| Formula | Symmetry | System | Method | Remark | Result | measured |
|---|---|---|---|---|---|---|
| Tl2SrZn2S4 | C2/m | - | PET-MAD-S 1.6 (machine-learned potential) | - | lowest optical phonon frequency at Γ (imaginary shown as negative) 14.87 cm⁻¹ | - |
| CdLi2SiTe4 | I-42m, No. 121 | - | PBEsol | without LO-TO splitting | highest optical phonon frequency at Γ 380 cm⁻¹ | - |
| ordered NbW0.25Mo0.75 | P4/mmm, No. 123 | - | PBEsol | - | atomic volume 16.3 Å³ per atom | - |
| CoNi | Pmma | at 20 GPa | EAM (force field) | - | VRH shear modulus G 85.54 GPa; VRH-averaged elastic modulus E 230.3 GPa; Poisson's ratio (Hill) 0.346; vL (polycrystal) 6.114 km s⁻¹; polycrystalline shear wave velocity 2.965 km s⁻¹; Debye characteristic temperature from elastic data 459.9 K | CoNi (fcc, Fm-3m) at ambient pressure: shear modulus 69.6 GPa, Young's modulus 183.4 GPa (tensile test) |
| Ti3Ru | Fm-3m | - | MN15-L | doubtful | DOS within ~0.2 eV of EF 0.675 states/eV per atom; average Fermi velocity 4.109 10⁵ m/s; electron spin polarization in an energy window around EF -24.39 %; maximum local spin moment 1.417 μ_B | - |
| Cr3GaHfSe8 | R3m, No. 160 | spins parallel | PBEsol | - | net magnetic moment μ 0.69 μB per atom | - |
| C18H19Cl2FeN6O3S2 | Cc | - | rVV10 | - | length of lattice vector a 8.783 Å; lattice parameter b 22.11 Å; unit-cell edge length c 11.44 Å; density ρ 1.670 g/cm3; average nearest-neighbour interatomic distance 1.213 Å; angle β between the conventional lattice vectors a and c 91.29 degrees | a = 8.948, b = 22.429, c = 11.469 Å (single crystal, 293 K, single-crystal X-ray diffraction, on the paper's own axes) |
| TiInBr6 | R-3, No. 148 | - | HSE06 | - | DOS within ~0.2 eV of EF 0.235 states/eV per atom; VRH shear modulus G 14.84 GPa; VRH-averaged elastic modulus E 35.02 GPa; elastic tensor component C11 32.83 GPa; elastic tensor component C12 3.26 GPa; elastic tensor component C13 13.33 GPa | - |
| SrAg4 | I4/mmm | - | vdW-DF3-opt2 | - | DOS within ~0.2 eV of EF 0.380 states/eV per atom | - |
| Y4CdAuZn2 | Pmm2 | +2.25% biaxial strain in the (100) plane, other dimensions held | SevenNet-0 (machine-learned potential) | - | E_strain 10.21 meV per atom; average of the two in-plane principal stresses (tension taken as positive) 2.877 GPa | - |
| hexagonal ZrRuAs | - | - | rSCAN | - | DOS within ~0.2 eV of EF 0.627 states/eV per atom | - |
| YMn3In9 | C2/m, No. 12 | - | PBEsol | - | density ρ 7.931 g/cm3; average nearest-neighbour interatomic distance 2.833 Å; length of lattice vector a 5.629 Å; lattice parameter b 14.04 Å; unit-cell edge length c 7.256 Å; angle β between the conventional lattice vectors a and c 110.0 degrees | - |
| YS2 | C2/m, No. 12 | - | WC | - | formation energy per atom -1.83 eV atom⁻¹ | - |
| C2Cl16Si6 | P-1, No. 2 | at 3 GPa | r²SCAN+D3(BJ) | - | longest Cl bond length in the first coordination shell 2.024 Å; relative volume variation -13.60 % | - |
| Mg3Nb2O8 | C2/m | - | r2SCAN | - | median optical transition energy 8.707 eV | - |
| TaNb7 | I4/mmm | - | HSE06 | - | lowest optical phonon frequency at Γ (imaginary shown as negative) 99.75 cm⁻¹ | - |